| crystal | space group | case | method | remark | result | experimental value |
|---|---|---|---|---|---|---|
| zirconium sulfide (ZrS2) | R-3m | - | optB88-vdW | without LO-TO splitting | ω_max(Γ) 315 cm⁻¹ | ZrS2 (P-3m1): highest zone-centre phonon = 335 cm⁻¹ (Raman at room temperature) |
| Al4Se3S2 | C2/m | - | MACE-MPA-0 (machine-learned potential) | - | heat of formation -0.73 eV/atom | - |
| BaCaOS | P6_3mc | - | r2SCAN+D4 | - | static dielectric constant 9.4 | - |
| ordered Hg0.5Cd0.5S0.75Se0.25 | P3m1 | - | r2SCAN | - | crystal density 6.258 g/cc; avg. NN distance rNN 2.568 Å; unit-cell edge length a 4.225 Å; lattice parameter c 13.75 Å; average nearest-neighbor distance at the 4-coordinate Hg site 2.589 Å | - |
| Ge3C | R-3m | +2.4% biaxial strain in the (0001) plane | r2SCAN | - | unit-cell edge length a 3.728 Å; lattice parameter c 35.85 Å; crystal density 5.307 g/cc; avg. NN distance rNN 2.144 Å; distance from carbon to the closest atom in its first coordination shell 1.993 Å; maximum distance from C to its first-shell neighbors 2.230 Å | - |
| Pt | I4/mmm | - | r2SCAN | - | D(E) averaged from about 0.2 eV below to about 0.2 eV above EF 1.088 states/eV per atom; mean Fermi velocity ⟨vF⟩ 6.788 10⁵ m/s; unscreened plasma energy averaged over polarisation directions 10.20 eV; ab-plane unscreened plasma frequency 9.977 eV; bare c-axis plasma frequency ωp,c 10.64 eV; product of resistivity and electron mean free path, averaged over directions 3.847 10⁻¹⁶ Ω m² | Pt (Fm-3m): plasma energy = 5.1 eV; Pt (fcc, Fm-3m): plasma energy = 5.15 eV (optical) |
| Sr2RuGa intermetallic | R3m | at 3 GPa | HSEsol | - | calculated band gap 0.00 eV | - |
| ScAuO2 | R-3m | - | PET-OMAD-S (machine-learned potential) | - | mean atomic volume 13.5 Å^3/atom | - |